First-principles data

GGA-PBEsol predicts that theta-aluminum oxide has a ΔEf of -3.02 eV per atom. Experiment gives Al2O3 (corundum (α), R-3c) a formation enthalpy of -399.09 kcal/mol (298 K).
LDA predicts that a (11-20)-oriented surface of GaAl2Sb3 in P3m1, no. 156 (slab thickness = 6.6 Å) has an ionisation energy of 4.89 eV.
GGA-PBE predicts that a Sn dopant on a Ti site (next to 6 N) in Ti3CN2 in P-3m1, no. 164 (site fraction 1/12) has a density of states N(E) averaged over approximately EF ± 0.4 eV of 0.415 states/eV per atom.
vdW-DF-C09 predicts that Sb2SeTe2 in R3m, no. 160 has a cell volume per atom of 30.6 Å³ per atom. Experimentally, Sb2SeTe2 (R-3m) has a volume of 30.32 Å³/atom (302 K, diffraction).